Na substituting for Hf in HfZrN2 (P4/mmm) (1 in 8) was studied in PBE, where its N(E) within ~0.4 eV of E_F equals 0.304 states/eV per atom.

Within rSCAN, Cd incorporated on the Al sublattice in RuCuAl2 (#123) (substituted fraction x = 1/16) (remark: doubtful: it includes the strain energy of another functional's geometry) is found to have a substitutional energy of 1.84 eV.

The (100) face of Sr3Hg2 (#127) (13.7-Å-thick slab) was studied in PBE (remark: doubtful), where its N(E) within ~0.2 eV of E_F equals 0.840 states/eV per atom.

The (0001) surface of alpha-quartz SiO2 (P3221) (7.3 Å film) was studied in HSE06, where its computed min. direct gap equals 5.389 eV. In the lab, bulk SiO2 (P42/mnm) shows an optical gap of 8.75 eV (single crystal, 290 K, optical absorption threshold).